DFT results

formula & symmetry & system & measured & theory & remark & result \\
\hline
W3B & R-3c, No. 167 & - & - & r2SCAN & - & total magnetic moment per atom 0.00 μB/atom \\
WCuSi2 & I4/mmm, No. 139 & - & - & r2SCAN & - & volumetric mass density 9.64 g/cm³; ΔE vs. competing phases 381 meV per atom; E_coh per atom 5.15 eV/atom; DOS at the Fermi level 0.44 per eV per atom \\
Hf6GaPb & Fm-3m, No. 225 & - & - & r2SCAN & - & V/N 21.0 Å³ per atom \\
(101) MnP-type NiGe surface & - & non-spin-polarized & - & r2SCAN & - & E_surf 1.50 J m⁻² \\
Hf2MoO7 & P21/c, No. 14 & - & - & r2SCAN+rVV10 & - & calculated smallest direct gap 2.97 eV \\
Sr4Bi6O19 & I23 & (211) surface & - & r2SCAN+rVV10 & may be polar & E_surf 1.01 J m⁻² \\
BaCo2RuO5 & Cm, No. 8 & - & - & r2SCAN+U & - & volumetric mass density 6.26 g/cm³; ΔE vs. competing phases 53 meV per atom; DOS at the Fermi level 0.13 per eV per atom \\
Bi2CoSnO6 & P21/c, No. 14 & - & - & r2SCAN+U+rVV10 & - & volumetric mass density 9.03 g/cm³; ΔE vs. competing phases 38 meV per atom \\
Fe3O2F5 & P21/c, No. 14 & - & - & r2SCAN+U & - & volumetric mass density 4.22 g/cm³; ΔE vs. competing phases 27 meV per atom \\
Mn2AlGe2 & P4/nmm, No. 129 & - & - & r2SCAN & - & V/N 15.3 Å³ per atom \\
CeY2Fe9 & R-3m, No. 166 & - & - & r2SCAN & - & E_f 0.04 eV/atom \\
Na2AgCr2O8 & P21/c, No. 14 & - & - & r2SCAN+U & - & E_f -1.58 eV/atom \\
2H-MoS2 & - & - & formation enthalpy -276.1 kJ/mol (single crystal, 298 K) & r2SCAN+rVV10 & - & E_f -0.99 eV/atom \\
Al2NbVTe6 & P3m1, No. 156 & - & - & r2SCAN+rVV10 & the magnetic order is undecided & max. atomic moment 2.53 μB; μ_0M_s 0.10 T; ferromagnetic stabilization energy relative to the lowest competing magnetic order 0.0 meV per magnetic atom \\
CoRhBi & Cmcm, No. 63 & - & - & r2SCAN+rVV10 & - & bulk elastic modulus 130 GPa \\
Sr3SnOS4 & Pa-3, No. 205 & - & - & r2SCAN & - & E_f -2.02 eV/atom \\
MgCr(CO3)2 & P21/c & - & - & r2SCAN+U+rVV10 & - & ΔE vs. competing phases 74 meV per atom \\
(011) monoclinic MoO2 surface & - & - & MoO2 (monoclinic distorted rutile, P21/c): work function 5.15 eV (VLEED) & r2SCAN & - & vacuum work function 5.32 eV \\
Ag2CdI4 & I-42m, No. 121 & - & - & r2SCAN+rVV10 & - & total magnetic moment per atom 0.00 μB/atom \\
CaAg2F8 & P4/mcc, No. 124 & - & - & r2SCAN & - & total magnetic moment per atom 0.00 μB/atom \\
VOF & P-1, No. 2 & - & VOF (rutile, P42/mnm): density 4.46 g/cm³ (directly observed density) & r2SCAN+U & - & volumetric mass density 4.40 g/cm³ \\
CaMgMnN2 & P3m1, No. 156 & - & - & r2SCAN & - & V/N 12.9 Å³ per atom \\
MgMn2Se3 & P63/mcm, No. 193 & - & - & r2SCAN & - & largest altermagnetic splitting between spin-up and spin-down bands 1.04 eV; mean altermagnetic band splitting 0.165 eV; stabilization energy of the best altermagnetic state over the best non-altermagnetic state 10.3 meV per magnetic atom \\
NiCuAuSe & Immm, No. 71 & - & - & r2SCAN+rVV10 & - & total magnetic moment per atom 0.00 μB/atom \\
Li2FeSnO4 & I-4m2, No. 119 & - & - & r2SCAN+U & - & V/N 10.0 Å³ per atom \\
LaTiAs2 & P4/nmm, No. 129 & - & - & r2SCAN+rVV10 & - & volumetric mass density 5.74 g/cm³; ΔE vs. competing phases 268 meV per atom; E_coh per atom 5.01 eV/atom; DOS at the Fermi level 0.73 per eV per atom \\
Ti2Mn3Si & P63/mmc, No. 194 & double counting: fixed, bands: pbesol, kelvin: 600 & - & PBEsol+DMFT at 600 K with a fixed double counting, paramagnetic & - & band gap of the paramagnetic state from DMFT 0.0 eV; correlation-induced mass enhancement calculated with DMFT 1.80; Sommerfeld coefficient γ per formula unit from DMFT 27.9 mJ/(mol K²); maximum single-axis long-lived local moment of the paramagnetic phase from DMFT 0.83 μB; maximum instantaneous local moment along a single axis (DMFT) 2.18 μB \\
MgAl2Se4 & R-3m & - & - & HSE06 & - & calculated smallest direct gap 2.09 eV; calculated band-gap energy (incl. SOC) 1.94 eV \\
Ba3YInSb4 & C2 & - & - & r2SCAN & - & total magnetic moment per atom 0.00 μB/atom \\
Ti2TcO6 & P21/c, No. 14 & - & - & r2SCAN & - & max. atomic moment 1.60 μB; μ_0M_s 0.00 T; ferromagnetic stabilization energy relative to the lowest competing magnetic order -95 meV per magnetic atom \\
Ba3MgTe4 & Pnma, No. 62 & - & - & r2SCAN & - & volumetric mass density 4.93 g/cm³; ΔE vs. competing phases 71 meV per atom; E_coh per atom 3.90 eV/atom \\
ZnMoN2 & R3m & - & - & HSE06 & - & calculated band gap 0.81 eV \\